Relaxed structures from a DFT study of W on La's site in LaAlO3 (R-3c)

They can include metastable forms and reference structures, such as a clean host or a free molecule. Learned potentials proposed many of the starting structures, and made any amorphous part.

A periodic cell (Al16La15O48W, charge +1, net moment 2 μB), relaxed in HSE06:
80
Lattice="-5.3688 3.0997 8.7405 -5.3688 -3.0997 -8.7405 0 -6.1993 8.7405" pbc="T T T"
W -5.128 -3.904 -5.736
Al -8.021 -1.564 -4.377
O -5.197 -4.392 -3.701
O -6.782 -2.238 -3.16
O -4.021 -2.041 -3.079
Al -5.367 -3.052 -2.257
O -6.674 -4.095 -1.286
O -4.024 -3.929 -1.187
La -8.022 -1.546 -1.136
La -2.731 -1.521 -1.131
La -5.355 -6.213 -1.032
O -5.503 -1.668 -0.902
Al -5.361 -9.273 0.02
Al -8.028 -4.662 -0.02
O -2.508 -2.975 0.946
O -5.164 -7.621 0.952
O -6.687 -5.433 1.05
O -7.834 -3.016 0.96
La -5.325 -3.137 1.075
O -3.911 -0.716 1.055
O -4.015 -5.223 1.185
O -9.427 -0.816 1.154
O -6.691 -0.565 1.268
O -1.123 -0.567 1.501
Al -7.953 -1.583 2.134
Al -5.365 -6.229 2.205
Al -2.683 -1.529 2.208
O -9.455 -2.496 3.088
O -4.013 -2.487 3.133
O -6.769 -7.028 3.17
O -3.982 -6.797 3.32
La -8.013 -4.718 3.277
O -5.552 -4.67 3.341
La -2.723 -4.686 3.29
O -6.744 -2.253 3.337
O -1.268 -2.277 3.271
La -5.314 0.014 3.304
O -8.552 -0.124 3.379
O -2.891 -0.089 3.433
Al -2.764 -7.748 4.371
Al -5.356 -3.095 4.367
O -7.968 -6.087 5.344
La -5.404 -6.222 5.407
O -2.432 -6.117 5.379
O -3.993 -3.901 5.409
O -5.181 -1.494 5.371
O -6.755 0.671 5.39
O -9.387 -3.802 5.469
La -8.021 -1.558 5.491
La -2.68 -1.521 5.462
O -6.695 -3.723 5.586
O -1.314 -3.657 5.637
O -4.066 0.948 5.591
Al -5.377 -0.017 6.545
Al -8.056 -4.653 6.565
Al -2.689 -4.653 6.57
O -9.421 -5.608 7.537
O -4.078 -5.589 7.469
O -6.683 -0.975 7.541
La -5.35 -3.17 7.622
O -6.737 -5.458 7.663
O -4.009 -0.747 7.667
O -1.407 -5.441 7.777
O -8.181 -3.205 7.777
O -2.867 -3.189 7.766
O -5.58 1.474 7.78
Al -5.353 -6.192 8.739
Al -8.048 -1.561 8.72
O -5.195 -4.56 9.701
La -5.398 -0.138 9.699
La -8.069 -4.636 9.845
O -6.704 -2.33 9.841
La -2.651 -4.623 9.888
O -4.001 -2.159 9.977
Al -5.377 -3.131 10.93
O -6.749 -4.134 11.875
O -4.058 -3.887 12.037
O -5.552 -1.672 12.169
Al -5.393 -0.104 13.155
La -5.357 -3.155 14.215

A periodic cell (Al16La15O48W, net moment 1 μB), relaxed in HSE06 with forces of up to 0.11 eV/Å left:
80
Lattice="-5.3688 3.0997 8.7405 -5.3688 -3.0997 -8.7405 0 -6.1993 8.7405" pbc="T T T"
W -4.746 -2.498 -5.791
Al -7.996 -1.626 -4.381
O -4.28 -2.316 -3.658
O -5.427 -4.768 -3.158
O -6.939 -2.441 -3.071
Al -5.395 -3.129 -2.266
O -3.857 -3.768 -1.279
O -5.297 -1.54 -1.171
La -5.381 -6.184 -1.12
La -8.059 -1.613 -1.121
La -2.689 -1.548 -1.032
O -6.55 -3.937 -0.904
Al -2.691 -4.65 -0.003
Al -0.025 -0.029 0.016
O -6.886 -0.741 0.938
O -4.226 -5.28 0.972
O -1.546 -0.69 0.955
O -5.337 -7.748 1.117
O -8.174 -3.064 1.062
La -5.369 -3.056 1.082
O -2.709 -3.086 1.051
O -4.2 -0.871 1.199
O -6.911 -5.514 1.271
O -9.644 -0.74 1.43
Al -5.406 -6.112 2.16
Al -8.072 -1.58 2.202
Al -2.663 -1.549 2.211
O -6.588 -2.255 3.139
O -3.862 -6.876 3.156
O -1.282 -2.391 3.169
O -5.432 -4.701 3.339
La -8.091 -4.628 3.309
La -2.659 -4.608 3.288
O -2.849 -0.065 3.325
O -8.071 0.019 3.276
La -5.328 -0.017 3.294
O -6.386 -7.307 3.361
O -9.227 -2.465 3.434
O -3.925 -2.476 3.357
Al -5.387 -3.103 4.379
Al -0.012 -3.08 4.37
Al -7.972 1.57 4.44
O -7.962 -6.187 5.381
O -1.485 -3.872 5.352
O -6.862 -3.745 5.383
La -2.644 -1.573 5.411
O -5.38 -1.519 5.414
O -4.209 0.925 5.382
La -5.376 -6.212 5.474
O -2.744 -6.239 5.508
La -8.093 -1.564 5.462
O -9.529 -3.994 5.601
O -4.173 -3.95 5.598
O -6.901 0.68 5.652
Al -8.038 -4.663 6.562
Al -2.685 -4.664 6.578
Al -5.367 -0.023 6.576
O -1.179 -5.378 7.542
O -6.558 -5.345 7.528
O -3.86 -0.761 7.466
La -5.349 -3.094 7.638
O -8.089 -3.126 7.69
O -2.63 -3.121 7.671
O -9.241 -5.595 7.753
O -3.877 -5.483 7.803
O -6.545 -0.913 7.783
O -5.327 1.477 7.77
Al -5.373 -6.201 8.731
Al -2.706 -1.56 8.742
O -4.208 -2.247 9.695
La -8.015 -4.662 9.788
O -5.398 -4.666 9.861
La -2.682 -4.687 9.865
La -5.412 0.006 9.899
O -6.885 -2.394 10.008
Al -5.357 -3.111 10.937
O -3.803 -3.8 11.875
O -5.327 -1.586 12.047
O -6.521 -3.97 12.205
La -5.329 -3.081 14.226

A periodic cell (Al16La15O48W, charge -1, net moment 2 μB), relaxed in HSE06 with forces of up to 0.14 eV/Å left:
80
Lattice="-5.3688 3.0997 8.7405 -5.3688 -3.0997 -8.7405 0 -6.1993 8.7405" pbc="T T T"
Al -5.339 -3.097 -8.664
W -6.239 -3.331 -5.162
O -5.188 -4.468 -3.536
O -6.768 -2.396 -3.282
O -3.988 -2.093 -3.122
Al -5.333 -3.102 -2.21
O -6.63 -4.11 -1.174
O -3.978 -3.873 -1.157
La -5.326 -6.227 -1.062
La -8.059 -1.535 -1.087
La -2.679 -1.547 -1.14
O -5.551 -1.643 -1.028
O -5.149 -7.622 0.913
O -7.856 -3.053 0.977
O -2.478 -3.027 0.951
O -9.282 -0.83 0.957
O -3.982 -0.832 0.979
La -5.401 -3.116 1.058
O -6.78 -5.527 1.155
O -4.077 -5.193 1.175
O -6.656 -0.641 1.188
O -1.251 -0.609 1.391
Al -2.748 -1.607 2.108
Al -5.341 -6.275 2.204
Al -8.068 -1.528 2.19
O -9.338 -2.564 3.136
O -4.046 -2.519 3.093
O -6.607 -7.325 3.234
O -3.888 -6.825 3.253
La -2.69 -4.665 3.265
La -8.044 -4.612 3.253
O -6.694 -2.338 3.268
O -1.372 -2.304 3.313
La -5.429 -0.004 3.273
O -2.954 0 3.267
O -5.561 -4.775 3.4
O -8.02 -0.065 3.36
Al -8.067 1.533 4.345
Al -10.705 -3.085 4.363
Al -5.366 -3.107 4.362
O -7.847 -6.097 5.348
O -5.199 -1.45 5.318
La -5.344 -6.24 5.416
O -2.485 -6.106 5.375
O -4.003 -3.896 5.409
La -8.062 -1.504 5.396
O -9.377 -3.839 5.46
La -2.681 -1.562 5.483
O -6.722 0.762 5.489
O -6.698 -3.672 5.596
O -1.284 -3.706 5.636
O -4.07 1.02 5.555
Al -8.038 -4.633 6.56
Al -2.687 -4.643 6.567
Al -5.366 0.004 6.557
O -9.419 -5.598 7.482
O -4.053 -5.592 7.487
O -6.67 -0.992 7.527
O -3.976 -0.707 7.626
O -6.715 -5.405 7.673
O -1.384 -5.44 7.742
La -5.379 -3.109 7.657
O -8.21 -3.206 7.789
O -2.87 -3.189 7.767
O -5.564 1.472 7.792
Al -5.358 -6.205 8.712
Al -8.038 -1.566 8.725
Al -2.688 -1.568 8.736
O -5.166 -4.588 9.743
O -6.75 -2.38 9.85
La -8.071 -4.696 9.89
La -2.658 -4.667 9.851
O -4.081 -2.105 9.909
La -5.341 0.061 9.851
Al -5.361 -3.076 10.92
O -6.63 -4.037 11.946
O -3.956 -3.74 12.006
O -5.55 -1.594 12.127
Al -2.747 -4.565 13.13
La -5.399 -3.067 14.209

A periodic cell (Al16La15O48W, charge -2, net moment 3 μB), relaxed in HSE06:
80
Lattice="-5.3688 3.0997 8.7405 -5.3688 -3.0997 -8.7405 0 -6.1993 8.7405" pbc="T T T"
W -5.019 -3.86 -5.563
Al -8.013 -1.562 -4.393
Al -2.736 -1.557 -4.378
O -5.263 -4.544 -3.468
O -6.839 -2.305 -3.128
O -4.042 -2.072 -3.126
Al -5.367 -3.076 -2.236
O -6.628 -4.092 -1.176
O -3.958 -3.878 -1.19
La -5.375 -6.197 -1.07
La -2.673 -1.57 -1.1
La -8.049 -1.55 -1.109
O -5.499 -1.652 -0.954
O -5.302 -7.619 0.919
O -7.876 -2.993 0.951
O -2.616 -3.044 0.996
O -1.522 -0.644 0.961
O -6.775 -5.429 1.138
O -4.106 -5.26 1.104
La -5.33 -3.121 1.08
O -6.808 -0.525 1.11
O -9.469 -0.795 1.179
O -4.156 -0.841 1.189
Al -5.378 -6.24 2.205
Al -7.955 -1.572 2.151
Al -2.683 -1.52 2.177
O -3.907 -6.818 3.221
O -1.26 -2.254 3.235
O -6.55 -2.22 3.169
O -6.732 -6.962 3.259
La -8.002 -4.742 3.267
La -2.692 -4.659 3.271
O -9.177 -2.683 3.296
O -3.897 -2.513 3.283
La -5.347 0.016 3.279
O -2.893 -0.041 3.341
O -5.459 -4.678 3.351
O -8.263 -0.092 3.356
Al -5.354 -3.094 4.375
O -2.52 -6.114 5.344
La -5.381 -6.263 5.405
O -7.995 -6.122 5.392
O -6.839 -3.668 5.449
O -5.238 -1.494 5.373
La -2.633 -1.475 5.404
O -1.467 -3.641 5.507
La -8.073 -1.534 5.453
O -6.787 0.703 5.494
O -4.106 0.934 5.476
O -4.152 -3.96 5.565
O -9.541 -3.928 5.619
Al -2.692 -4.656 6.563
Al -8.05 -4.649 6.571
Al -5.359 -0.021 6.554
O -6.575 -5.379 7.522
O -1.22 -5.363 7.531
O -3.91 -5.66 7.623
O -6.646 -0.96 7.598
O -3.932 -0.737 7.57
O -9.281 -5.617 7.671
La -5.354 -3.102 7.655
O -5.463 1.493 7.703
O -8.138 -3.191 7.764
O -2.827 -3.203 7.792
Al -5.357 -6.194 8.731
Al -8.04 -1.567 8.739
Al -2.689 -1.549 8.733
Al -0.022 -6.182 8.753
O -5.209 -4.554 9.701
La -8.145 -4.661 9.889
La -2.62 -4.677 9.895
O -6.801 -2.37 9.923
O -4.099 -2.096 9.902
La -5.37 0.111 9.894
Al -5.375 -3.098 10.919
O -6.653 -4.112 11.956
O -3.984 -3.833 11.963
O -5.535 -1.658 12.179
Al -5.383 -0.089 13.169
La -5.364 -3.144 14.224

A periodic cell (Al16La15O48W, charge -3), relaxed in HSE06:
80
Lattice="-5.3688 3.0997 8.7405 -5.3688 -3.0997 -8.7405 0 -6.1993 8.7405" pbc="T T T"
W -4.885 -4.188 -5.384
Al -2.737 -1.576 -4.377
O -5.442 -4.573 -3.279
O -6.845 -2.295 -3.142
O -4.064 -2.106 -3.144
Al -5.396 -3.068 -2.196
La -5.382 -6.187 -1.066
O -6.634 -4.089 -1.134
O -3.971 -3.844 -1.138
La -2.655 -1.603 -1.093
La -8.069 -1.546 -1.123
O -5.503 -1.624 -0.974
Al -8.05 -4.632 -0.016
Al -0.018 -0.006 0.053
O -7.78 -2.96 0.835
O -5.311 -7.65 0.948
O -2.638 -3.052 1.022
O -1.538 -0.638 0.978
O -6.813 -0.463 1.041
O -4.101 -5.3 1.096
La -5.301 -3.131 1.057
O -6.778 -5.457 1.15
O -9.469 -0.836 1.204
O -4.175 -0.834 1.206
Al -7.86 -1.551 2.069
Al -5.379 -6.258 2.209
Al -2.702 -1.512 2.192
O -6.392 -2.183 3.049
O -8.863 -2.639 3.079
O -3.91 -6.859 3.214
O -6.696 -7.021 3.274
La -7.988 -4.727 3.265
O -5.43 -4.702 3.349
La -2.714 -4.657 3.266
O -3.888 -2.524 3.319
O -1.399 -2.238 3.289
O -8.155 -0.094 3.337
La -5.359 0.02 3.294
O -2.875 -0.013 3.34
Al -8.028 -7.745 4.349
Al -5.359 -3.08 4.359
Al -0.13 -3.188 4.479
O -2.572 -6.123 5.348
La -8.232 -1.562 5.342
La -5.374 -6.258 5.419
O -8.017 -6.116 5.386
O -6.858 -3.681 5.38
O -5.262 -1.482 5.371
La -2.655 -1.473 5.412
O -1.52 -3.706 5.512
O -6.784 0.759 5.524
O -4.12 0.943 5.467
O -4.188 -3.96 5.594
O -9.56 -3.909 5.578
Al -2.715 -4.67 6.578
Al -8.049 -4.633 6.552
Al -5.386 -0.02 6.568
O -1.216 -5.371 7.536
O -6.548 -5.339 7.479
O -3.931 -0.744 7.543
O -3.891 -5.672 7.647
La -5.384 -3.049 7.635
O -6.642 -0.922 7.64
O -9.273 -5.598 7.681
O -8.141 -3.18 7.743
O -5.439 1.506 7.713
O -2.824 -3.204 7.794
Al -5.354 -6.172 8.718
Al -8.033 -1.558 8.729
O -5.199 -4.532 9.692
La -8.165 -4.65 9.896
La -2.642 -4.675 9.878
O -6.81 -2.381 9.922
O -4.085 -2.085 9.893
La -5.343 0.103 10.013
Al -5.372 -3.085 10.91
O -6.633 -4.071 11.978
O -3.976 -3.801 11.957
O -5.526 -1.596 12.142
La -5.393 -3.145 14.232

A periodic cell (Al16La15O48W, charge -1), relaxed in HSE06:
80
Lattice="-5.3688 3.0997 8.7405 -5.3688 -3.0997 -8.7405 0 -6.1993 8.7405" pbc="T T T"
W -4.741 -2.476 -5.773
Al -7.997 -1.619 -4.381
O -4.266 -2.29 -3.597
O -5.421 -4.761 -3.166
O -6.939 -2.435 -3.067
Al -5.392 -3.125 -2.261
O -3.858 -3.776 -1.275
O -5.304 -1.545 -1.155
La -5.377 -6.196 -1.108
La -8.061 -1.607 -1.113
La -2.699 -1.551 -1.053
O -6.548 -3.945 -0.91
Al -2.693 -4.654 -0.003
Al -5.371 -0.003 -0.004
Al -0.02 -0.03 0.027
O -6.876 -0.745 0.934
O -1.553 -0.724 0.922
O -4.229 -5.279 0.969
O -8.17 -3.063 1.044
O -5.374 -7.725 1.061
La -5.372 -3.068 1.084
O -2.718 -3.093 1.057
O -4.202 -0.874 1.211
O -6.906 -5.499 1.281
O -9.614 -0.744 1.393
Al -5.39 -6.137 2.176
Al -8.081 -1.574 2.202
Al -2.663 -1.552 2.208
O -6.582 -2.28 3.119
O -3.837 -6.803 3.175
O -1.273 -2.383 3.162
O -5.428 -4.689 3.341
La -8.078 -4.645 3.308
La -2.663 -4.621 3.283
O -2.84 -0.063 3.321
O -8.01 -0.016 3.299
La -5.346 -0.015 3.287
O -6.419 -7.255 3.382
O -9.219 -2.508 3.413
O -3.915 -2.471 3.372
Al -5.391 -3.101 4.379
Al -0.011 -3.083 4.368
O -7.977 -6.185 5.39
O -1.496 -3.854 5.353
O -6.873 -3.741 5.379
La -2.638 -1.565 5.408
La -8.124 -1.541 5.427
O -5.395 -1.514 5.406
O -4.208 0.919 5.375
La -5.371 -6.211 5.47
O -2.736 -6.227 5.507
O -9.54 -3.991 5.604
O -4.184 -3.943 5.617
O -6.899 0.697 5.656
Al -8.044 -4.659 6.562
Al -2.684 -4.665 6.584
Al -5.369 -0.025 6.572
O -1.177 -5.398 7.52
O -6.55 -5.349 7.514
O -3.858 -0.774 7.454
O -9.239 -5.594 7.742
O -8.089 -3.128 7.69
La -5.362 -3.098 7.656
O -2.624 -3.133 7.687
O -3.872 -5.492 7.808
O -6.543 -0.91 7.786
O -5.311 1.471 7.762
Al -2.704 -1.565 8.742
O -4.21 -2.239 9.698
La -8.049 -4.676 9.82
O -5.397 -4.664 9.856
La -2.64 -4.707 9.886
La -5.405 0.019 9.902
O -6.884 -2.394 10.006
Al -5.36 -3.113 10.936
O -3.811 -3.804 11.873
O -5.34 -1.594 12.055
O -6.518 -3.973 12.205
Al -8 -4.63 13.159
La -5.338 -3.088 14.225

A periodic cell (Al16La15O48W, charge -2, net moment 1 μB), relaxed in HSE06 with forces of up to 0.11 eV/Å left:
80
Lattice="-5.3688 3.0997 8.7405 -5.3688 -3.0997 -8.7405 0 -6.1993 8.7405" pbc="T T T"
W -4.899 -3.933 -5.46
Al -8.012 -1.562 -4.396
O -5.333 -4.606 -3.374
O -6.829 -2.325 -3.144
O -4.041 -2.103 -3.145
Al -5.375 -3.08 -2.215
O -3.966 -3.846 -1.152
La -5.372 -6.192 -1.069
O -6.631 -4.072 -1.131
La -2.662 -1.586 -1.096
La -8.052 -1.546 -1.124
O -5.492 -1.63 -0.981
Al -5.383 -9.285 0.025
O -5.299 -7.641 0.945
O -2.617 -3.053 1.029
O -7.89 -2.996 0.951
O -1.525 -0.645 0.957
O -4.112 -5.273 1.098
La -5.322 -3.121 1.067
O -6.795 -0.532 1.06
O -6.794 -5.45 1.158
O -9.453 -0.794 1.186
O -4.158 -0.844 1.196
Al -7.922 -1.547 2.101
Al -5.378 -6.242 2.204
Al -2.67 -1.521 2.186
O -6.544 -2.232 3.13
O -3.908 -6.847 3.215
O -6.678 -7.039 3.27
La -8.01 -4.716 3.27
O -5.458 -4.69 3.35
La -2.705 -4.662 3.266
O -9.216 -2.621 3.269
O -3.895 -2.509 3.304
O -1.25 -2.257 3.251
O -8.164 -0.055 3.304
La -5.344 0.015 3.282
O -2.853 -0.044 3.34
Al -2.717 -7.748 4.363
Al -5.373 -3.093 4.376
Al -0.074 -3.213 4.453
La -5.376 -6.253 5.421
O -7.987 -6.131 5.383
O -2.553 -6.118 5.351
O -6.866 -3.677 5.408
La -8.17 -1.495 5.372
O -5.254 -1.487 5.366
La -2.647 -1.489 5.418
O -1.507 -3.679 5.496
O -6.778 0.737 5.512
O -4.104 0.928 5.462
O -9.564 -3.958 5.596
O -4.18 -3.963 5.579
Al -2.706 -4.659 6.569
Al -8.051 -4.637 6.555
Al -5.371 -0.021 6.558
O -6.565 -5.355 7.507
O -1.214 -5.357 7.532
O -3.894 -5.66 7.643
La -5.383 -3.072 7.641
O -6.634 -0.924 7.639
O -3.925 -0.734 7.553
O -9.27 -5.605 7.674
O -8.15 -3.178 7.749
O -5.433 1.503 7.707
O -2.822 -3.195 7.785
Al -5.351 -6.185 8.72
Al -8.037 -1.559 8.733
Al -2.697 -1.547 8.736
O -5.216 -4.554 9.705
La -8.127 -4.655 9.876
La -2.642 -4.673 9.874
O -6.816 -2.387 9.923
O -4.11 -2.091 9.892
La -5.359 0.127 9.918
Al -5.373 -3.092 10.913
O -3.956 -3.821 11.946
O -6.627 -4.084 11.976
O -5.532 -1.648 12.165
La -5.376 -3.154 14.227

A periodic cell (Al16La15O48W, net moment 3 μB), relaxed in HSE06:
80
Lattice="-5.3688 3.0997 8.7405 -5.3688 -3.0997 -8.7405 0 -6.1993 8.7405" pbc="T T T"
W -4.811 -2.485 -5.701
O -4.265 -2.329 -3.612
O -5.417 -4.777 -3.15
O -6.935 -2.455 -3.086
Al -5.398 -3.135 -2.249
O -3.86 -3.766 -1.265
O -5.319 -1.534 -1.172
La -5.381 -6.184 -1.115
La -8.059 -1.612 -1.119
La -2.684 -1.56 -1.044
O -6.548 -3.943 -0.909
Al -2.688 -4.643 -0.007
Al -0.011 -0.041 0.037
O -6.901 -0.712 0.933
O -1.564 -0.704 0.935
O -4.21 -5.296 0.972
O -8.119 -3.086 1.081
La -5.376 -3.06 1.09
O -2.707 -3.098 1.062
O -5.268 -7.78 1.159
O -6.893 -5.559 1.235
O -4.212 -0.882 1.196
O -9.67 -0.833 1.398
Al -5.39 -6.111 2.158
Al -8.096 -1.57 2.194
Al -2.665 -1.553 2.21
O -3.875 -6.805 3.222
O -1.304 -2.407 3.184
O -6.595 -2.202 3.158
O -8.123 0.057 3.22
O -5.473 -4.672 3.303
La -8.088 -4.639 3.296
La -2.651 -4.597 3.287
O -2.86 -0.061 3.315
La -5.333 -0.015 3.296
O -6.432 -7.285 3.357
O -9.218 -2.493 3.436
O -3.935 -2.472 3.356
Al -5.393 -3.1 4.374
Al -0.013 -3.084 4.369
Al -2.646 1.476 4.364
O -7.957 -6.196 5.401
O -1.482 -3.875 5.362
O -6.865 -3.747 5.372
La -2.643 -1.571 5.41
O -5.349 -1.541 5.44
O -4.207 0.92 5.376
O -2.696 -6.261 5.544
La -5.375 -6.209 5.473
La -8.107 -1.566 5.452
O -9.533 -4.01 5.604
O -4.173 -3.991 5.57
O -6.897 0.643 5.604
Al -8.035 -4.661 6.553
Al -2.679 -4.667 6.583
Al -5.367 -0.021 6.57
O -6.549 -5.316 7.538
O -3.862 -0.731 7.489
O -1.164 -5.336 7.579
La -5.327 -3.072 7.626
O -2.664 -3.106 7.646
O -8.083 -3.119 7.679
O -5.355 1.503 7.721
O -9.221 -5.587 7.775
O -3.87 -5.49 7.801
O -6.546 -0.899 7.781
Al -5.365 -6.202 8.727
Al -2.699 -1.561 8.741
La -7.957 -4.629 9.74
O -4.197 -2.239 9.702
O -5.386 -4.662 9.856
La -2.676 -4.701 9.873
La -5.408 0.022 9.906
O -6.875 -2.414 9.982
Al -5.35 -3.106 10.937
O -3.813 -3.794 11.882
O -5.343 -1.587 12.043
O -6.53 -3.972 12.183
Al -7.97 -4.62 13.167
La -5.337 -3.083 14.232

A periodic cell (Al16La15O48W, charge +3), relaxed in DD-RSH-CAM with forces of up to 0.15 eV/Å left:
80
Lattice="-5.3688 3.0997 8.7405 -5.3688 -3.0997 -8.7405 0 -6.1993 8.7405" pbc="T T T"
O -4.747 -3.28 -6.34
W -5.793 -3.188 -4.993
O -4.398 -2.374 -3.754
O -5.483 -4.496 -3.488
O -6.854 -2.418 -3.155
Al -5.391 -3.097 -2.128
O -3.894 -3.837 -1.328
La -5.36 -6.185 -1.097
La -8.049 -1.581 -1.103
O -5.268 -1.572 -1.105
La -2.674 -1.524 -1.088
O -6.57 -3.949 -0.965
O -5.475 -7.589 0.811
O -1.56 -0.628 0.853
O -4.158 -5.275 0.953
O -8.233 -2.958 1.036
O -6.943 -0.728 0.96
La -5.297 -3.135 1.09
O -2.656 -3.067 1.058
O -6.857 -5.413 1.321
O -4.171 -0.8 1.277
Al -5.284 -6.274 2.139
Al -2.653 -1.549 2.127
Al -7.877 -1.632 2.331
O -3.721 -6.901 2.972
O -6.457 -2.428 3.082
O -1.042 -2.006 3.147
La -2.692 -4.724 3.25
La -8.031 -4.633 3.293
La -5.348 0.005 3.284
O -6.339 -7.457 3.402
O -5.31 -4.817 3.385
O -9.106 -2.476 3.445
O -3.804 -2.437 3.38
O -7.721 -0.097 3.357
O -2.413 -0.073 3.385
Al -10.678 -3.114 4.335
Al -5.337 -3.146 4.369
Al -2.719 1.558 4.42
O -1.478 -3.774 5.278
O -8.039 -6.168 5.375
O -2.852 -6.231 5.381
O -6.822 -3.791 5.375
O -5.409 -1.506 5.383
O -4.162 0.864 5.371
La -5.35 -6.178 5.473
La -2.801 -1.677 5.532
La -7.975 -1.55 5.476
O -9.548 -3.895 5.639
O -4.147 -3.876 5.623
O -6.878 0.8 5.674
Al -2.699 -4.669 6.518
Al -8.036 -4.657 6.563
Al -5.373 -0.007 6.576
O -1.229 -5.444 7.338
O -6.579 -5.42 7.505
O -3.912 -0.79 7.514
O -8.015 -3.15 7.698
La -5.388 -3.135 7.662
O -2.586 -3.14 7.688
O -6.576 -0.877 7.738
O -9.247 -5.603 7.826
O -3.893 -5.487 7.756
O -5.231 1.503 7.86
Al -0.156 -6.09 8.622
Al -5.366 -6.198 8.737
Al -8.034 -1.56 8.722
Al -2.691 -1.554 8.759
O -4.146 -2.274 9.721
La -8.003 -4.639 9.798
O -5.423 -4.642 9.802
La -2.685 -4.605 9.785
La -5.381 -0.079 9.812
O -6.813 -2.356 9.95
Al -5.348 -3.111 10.909
O -3.802 -3.893 11.86
O -5.315 -1.539 12.015
O -6.497 -3.93 12.156
Al -8.046 -4.679 13.003
La -5.373 -3.091 14.14

A periodic cell (Al16La15O48W, charge +2, net moment 1 μB), relaxed in DD-RSH-CAM:
80
Lattice="-5.3688 3.0997 8.7405 -5.3688 -3.0997 -8.7405 0 -6.1993 8.7405" pbc="T T T"
W -5.922 -3.411 -5.007
O -4.368 -2.511 -3.787
O -5.599 -4.611 -3.315
O -6.795 -2.488 -3.286
Al -5.405 -3.12 -2.143
O -3.949 -3.841 -1.27
O -5.257 -1.532 -1.214
La -5.331 -6.203 -1.066
La -2.688 -1.545 -1.077
La -8.076 -1.521 -1.044
O -6.659 -3.854 -0.931
Al -2.677 -4.627 0.001
O -5.22 -7.572 0.866
O -9.169 -0.669 0.897
O -2.554 -2.968 1.045
O -4.112 -5.189 1.061
O -6.568 -0.933 1.068
O -3.878 -0.669 1.107
O -8.197 -3.113 1.212
La -5.445 -3.133 1.163
O -6.815 -5.491 1.273
O -1.024 -0.577 1.637
Al -5.295 -6.279 2.181
Al -2.726 -1.569 2.228
Al -8.093 -1.439 2.181
O -3.783 -6.81 3.101
O -4.119 -2.398 3.204
O -7.764 0.088 3.173
O -6.399 -7.537 3.297
La -2.711 -4.695 3.279
La -8.059 -4.643 3.29
O -6.87 -2.407 3.331
O -9.724 -1.762 3.295
La -5.395 0.029 3.26
O -5.468 -4.783 3.389
O -1.409 -2.228 3.431
O -2.629 -0.128 3.473
Al -5.421 -3.124 4.404
Al -0.04 -3.116 4.411
Al -2.727 1.534 4.408
O -7.932 -6.181 5.34
O -9.34 -3.712 5.4
La -8.04 -1.512 5.427
O -5.376 -1.495 5.406
O -2.843 -6.292 5.518
La -5.371 -6.211 5.462
O -1.319 -4.01 5.486
O -4.015 -3.841 5.477
O -4.142 0.899 5.49
O -6.687 -3.837 5.563
La -2.846 -1.644 5.599
O -6.893 0.757 5.583
Al -8.049 -4.639 6.545
Al -2.723 -4.682 6.601
Al -5.42 -0.005 6.598
O -9.462 -5.465 7.451
O -3.987 -0.755 7.618
O -6.759 -5.492 7.663
O -4.082 -5.348 7.678
O -8.094 -3.148 7.732
La -5.426 -3.132 7.703
O -2.607 -3.1 7.668
O -6.664 -0.881 7.673
O -1.429 -5.546 7.764
O -5.477 1.51 7.806
Al -5.35 -6.197 8.741
Al -10.664 -6.152 8.83
Al -2.718 -1.565 8.798
La -8.032 -4.643 9.822
La -2.635 -4.636 9.835
O -4.104 -2.352 9.763
La -5.359 0.023 9.845
O -5.457 -4.665 9.871
O -6.783 -2.313 9.933
Al -5.353 -3.082 10.934
O -3.86 -3.894 11.916
O -5.256 -1.417 11.967
O -6.547 -3.79 12.187
Al -8.091 -4.666 13.015
La -5.442 -3.132 14.276

A periodic cell (Al16La15O48W, charge +1, net moment 2 μB), relaxed in DD-RSH-CAM:
80
Lattice="-5.3688 3.0997 8.7405 -5.3688 -3.0997 -8.7405 0 -6.1993 8.7405" pbc="T T T"
W -5.119 -3.915 -5.735
Al -8.022 -1.561 -4.376
O -5.199 -4.395 -3.7
O -6.777 -2.23 -3.166
O -4.02 -2.045 -3.08
Al -5.365 -3.048 -2.26
O -6.677 -4.084 -1.289
O -4.024 -3.93 -1.187
La -8.019 -1.547 -1.138
La -2.731 -1.52 -1.129
La -5.355 -6.21 -1.031
O -5.491 -1.66 -0.906
Al -5.361 -9.273 0.023
Al -8.027 -4.662 -0.02
O -2.513 -2.979 0.949
O -5.178 -7.62 0.957
O -6.681 -5.42 1.049
O -7.841 -3.014 0.957
La -5.324 -3.139 1.071
O -3.904 -0.711 1.056
O -4.008 -5.229 1.182
O -9.423 -0.809 1.158
O -6.689 -0.575 1.265
O -1.116 -0.578 1.5
Al -7.949 -1.586 2.129
Al -5.367 -6.227 2.204
Al -2.68 -1.528 2.21
O -9.457 -2.501 3.082
O -4.011 -2.476 3.137
O -6.782 -7.003 3.172
O -3.989 -6.803 3.319
La -8.013 -4.718 3.278
O -5.535 -4.667 3.341
La -2.724 -4.691 3.29
O -6.746 -2.262 3.33
O -1.267 -2.279 3.273
La -5.313 0.018 3.304
O -8.545 -0.13 3.38
O -2.882 -0.082 3.43
Al -2.77 -7.747 4.372
Al -5.356 -3.095 4.367
La -5.406 -6.219 5.408
O -7.977 -6.089 5.354
O -2.448 -6.116 5.384
O -3.99 -3.889 5.414
O -5.194 -1.492 5.365
O -6.754 0.678 5.395
O -9.388 -3.802 5.466
La -8.024 -1.562 5.486
La -2.679 -1.522 5.464
O -6.693 -3.729 5.583
O -1.311 -3.666 5.632
O -4.064 0.938 5.591
Al -5.376 -0.021 6.544
Al -8.057 -4.653 6.566
Al -2.69 -4.651 6.571
O -9.425 -5.601 7.544
O -4.082 -5.575 7.475
O -6.687 -0.967 7.541
La -5.351 -3.169 7.624
O -6.739 -5.458 7.665
O -4.011 -0.757 7.665
O -1.41 -5.451 7.778
O -8.178 -3.204 7.772
O -2.852 -3.189 7.764
O -5.569 1.471 7.781
Al -5.353 -6.19 8.739
Al -8.048 -1.565 8.719
O -5.204 -4.564 9.708
La -5.399 -0.146 9.695
La -8.07 -4.637 9.845
O -6.701 -2.329 9.84
La -2.652 -4.623 9.885
O -3.996 -2.17 9.975
Al -5.377 -3.132 10.932
O -6.758 -4.126 11.877
O -4.066 -3.892 12.041
O -5.549 -1.672 12.169
Al -5.395 -0.11 13.154
La -5.359 -3.158 14.215
